Simulation summary

Q: What does DFT-PBE give for vanadium tantalum niobium oxide (V$_{2}$TaNbO$_{8}$) (Immm)?
A: The D(E) averaged from about 0.4 eV below to about 0.4 eV above E$_{F}$ is 0.515 states/eV per atom, the spin polarization P close to the Fermi level is 87.53 %, the largest on-site spin moment is 1.675 μ_B and the mixing energy relative to VNbO$_{4}$ and VTaO$_{4}$ in the Cmmm structure is -0.216 meV atom⁻¹.

Task: estimate the DFT-HSE06 result for β-cadmium indium selenide (I-4).
Answer: calculated VBM–CBM gap 1.88 eV
Measurements on CdIn2Se4 (I-4) find a band gap of 1.3 eV (β, indirect, absorption edge).

Task: estimate the WC result for a (010) slab of calcium diantimonide (P2$_{1}$/m) (4.3 Å slab) (remark: doubtful).
Answer: surface energy per unit area 0.63 J m⁻²

Task: estimate the DFT-PBE result for titanium niobium silicide (TiNbSi$_{4}$) (Amm2).
Answer: D(E) averaged from about 0.2 eV below to about 0.2 eV above E$_{F}$ 0.407 states/eV per atom

Task: estimate the DFT-r2SCAN result for W substituting for V in TiVSi2 (Pmmm) (12.5% W).
Answer: D(E) averaged from about 0.4 eV below to about 0.4 eV above E$_{F}$ 0.616 states/eV per atom

Task: estimate the DFT-PBEsol result for a (11-20) slab of dicalcium nitride (R-3m) (5.3 Å slab).
Answer: workfunction 2.43 eV
Measurements on Ca2N (R-3m) find a work function of 3.5 eV (photoemission).

Q: What does vdW-DF-C09 give for a neutral W-on-Ti antisite (site 2 of 2) in TiWN2 (Cm) (24-atom cell, from the pure elements) (remark: doubtful: it includes the strain energy of another functional's geometry)?
A: The E$_{f}$ is 2.55 eV.

Q: What does DFT-PBE give for a (10-10) slab of C14 Laves phase KAu$_{2}$ (5.0 Å slab)?
A: The workfunction is 3.23 eV.

Task: estimate the DFT-r2SCAN result for AlIn$_{5}$P$_{2}$As$_{3}$Sb (P1).
Answer: lattice constant a 6.996 Å, lattice constant b 7.375 Å and lattice constant c 7.376 Å

Q: What does revPBE give for intermetallic LaAu (Cmcm)?
A: The V/N is 28.4 Å3/atom.

Q: What does DFT-PBEsol give for Th-site La (La$_{\mathrm{Th}}$) in intermetallic ThPt$_{2}$ (Fd-3m) (1 out of 8)?
A: The D(E) averaged from about 0.4 eV below to about 0.4 eV above E$_{F}$ is 0.733 states/eV per atom.

Q: What does MS2 give for a sheet of GeSb2Se2Te2 (R3m) (2 layers) (remark: doubtful)?
A: The ionization potential (IP) is 5.16 eV.

Q: What does DFT (LDA) give for a (110) slab of zinc-blende Si$_{0.5}$Ge$_{0.5}$ (F-43m) (17.6-Å-thick slab passivated with hydrogen)?
A: The ionization potential (IP) is 4.53 eV.

Q: What does HSE06@PBE give for antifluorite Rb2S (Fm-3m)?
A: The calculated max. energy gap near E$_{F}$ is 2.873 eV and the calculated electronic gap between occupied and empty levels is 2.873 eV.

Task: estimate the DFT-PBEsol result for a (100) slab of ordered Mg$_{0.5}$Zn$_{0.5}$F$_{2}$ (Cmmm) (6.7 Å slab) (remark: doubtful: it includes the strain energy of another functional's geometry).
Answer: surface energy per unit area 0.50 J m⁻²

Task: estimate the DFT-PBE result for a (110) slab of anatase titanium dioxide (4.0 Å slab).
Answer: calculated lowest direct band-gap energy E$_{dir}$ 1.824 eV
In the lab, bulk TiO2 (anatase, I41/amd) shows a smallest direct gap of 3.98 eV (experiment quoted from earlier work).